DFT results

## CaAuZn2 (Cmcm), (001) surface, 10.2 Å film
BEEF-vdW results
remark: doubtful
density of states within about 0.2 eV of the Fermi energy: 0.509 states/eV per atom

## TiMo2NbTe3Se5 (Pm, No. 6)
mBEEF results
density of states within about 0.4 eV of the Fermi energy: 0.601 states/eV per atom

## Au6Ag2In (C2/m), (100) surface, 8.7 Å film
r²SCAN results
density of states within about 0.2 eV of the Fermi energy: 0.295 states/eV per atom

## PbSn3Se4 (Cmmm)
PET-OMAD-S (machine-learned potential) results
arithmetic mean of the Voigt and Reuss shear moduli: 22.37 GPa
aggregate Young's modulus Y (VRH): 58.18 GPa
Hill-averaged Poisson ratio: 0.300
longitudinal acoustic velocity (polycrystalline average): 3.394 km/s
transverse wave speed cT in a polycrystalline solid: 1.813 km/s
Debye characteristic temperature from elastic data: 201.5 K

## WMo2Cr (P4mm, No. 99)
LDA results
density of states within about 0.4 eV of the Fermi energy: 0.706 states/eV per atom

## MgMnRhPt (F-43m, No. 216)
r²SCAN results
density of states within about 0.2 eV of the Fermi energy: 0.349 states/eV per atom
mean Fermi speed: 6.095 10⁵ m/s
spin polarization near the Fermi level: 8.26 %
highest spin magnetic moment among all atomic sites: 3.935 Bohr magnetons

## Li6NCl3 (P-3m1, No. 164)
r2SCAN+D3(BJ) results
calculated lowest direct band-gap energy E_dir: 2.760 eV

## Mo2VO6 (P42/mnm, No. 136), neutral missing O atom (site 1 of 2), 36-atom supercell, referenced to the pure elements
LDA results
remark: doubtful: it includes the strain energy of another functional's geometry
E_form: 6.19 eV

## Ca4Pt2Pd (R-3m, No. 166)
PBEsol results
formation energy: -0.74 eV/atom

## YCu2Sb2S2O4 (I4/mmm), Br substituting for S, 1 in 8
LDA results
density of states within about 0.4 eV of the Fermi energy: 0.237 states/eV per atom

## MgZr2As2 (P4/mbm), (100) surface, 14.6 Å film
r²SCAN results
average nearest-neighbor distance ⟨dNN⟩: 2.751 Å
distance between the top and bottom atomic planes of the slab: 13.29 Å
minimum atomic pair distance r_min: 2.698 Å

## TaVMoRu (P4mm, No. 99), W on the Mo site, 1 of 8 replaced
r²SCAN results
density of states within about 0.4 eV of the Fermi energy: 0.533 states/eV per atom

## Co2Pt (I4/mmm), neutral Pt-on-Co antisite, 27-atom cell
PBEsol+DMFT results
maximum dynamically screened moment of a d shell in the paramagnetic state: 1.043 Bohr magnetons
largest equal-time local magnetic moment of any d shell: 1.713 Bohr magnetons

## Tl2CrF6 (P-3m1), (10-11) surface, 10.4 Å film
r2SCAN+rVV10 results
highest spin magnetic moment among all atomic sites: 1.748 Bohr magnetons

## r-BN
r2SCANh results
calculated largest energy gap near the Fermi level: 5.375 eV
calculated E_gap (HOMO-LUMO): 5.375 eV
experiment: optical gap = 5.95 eV (3-layer polytype, 8 K, micro-photoluminescence)

## Ru3Co3Ni2Al4 (P2/m)
HSE06 results
calculated Eg: 0.00 eV

## Ti2AlN (P63/mmc, No. 194), H on the N site, 1 of 8 replaced
PBEsol+DMFT results
maximum dynamically screened moment of a d shell in the paramagnetic state: 0.136 Bohr magnetons
largest equal-time local magnetic moment of any d shell: 1.599 Bohr magnetons

## Zn3Mo2O9 (P21/m, No. 11), Ir on the Zn site (site 2 of 3), 1 of 6 replaced
optPBE-vdW results
net spin magnetisation per cell: 1.001 Bohr magnetons
highest spin magnetic moment among all atomic sites: 0.713 Bohr magnetons

## Ag2Te3 (Immm, No. 71)
r2SCAN+SOC results
remark: doubtful: it includes the strain energy of another functional's geometry
formation energy: 0.04 eV/atom

## Hf2FeIn (P4/mmm), (110) surface, 8.6 Å film
mBEEF results
calculated Eg: 0.00 eV

## V2MoO6 (P42/mnm), (001) surface, 4.1 Å film
r²SCAN results
E_surf: 1.51 J/m2

## Fe2Co3Pt5 (P4/mmm, No. 123), Ir on the Pt site (site 1 of 3), 20% Ir substitution
HSE06 results
remark: doubtful: the cell isn't fully relaxed
density of states within about 0.4 eV of the Fermi energy: 0.396 states/eV per atom
spin polarization near the Fermi level: -50.35 %
net spin magnetisation per cell: 16.34 Bohr magnetons
highest spin magnetic moment among all atomic sites: 3.555 Bohr magnetons

## Mg5ZnO6 (R32)
PBEsol results
calculated largest energy gap near the Fermi level: 2.680 eV
calculated E_gap (HOMO-LUMO): 2.680 eV

## Sc3GeN (101) surface (P4/mbm, No. 127), thickness t = 5.3 Å
PBEsol results
work function Φ: 2.95 eV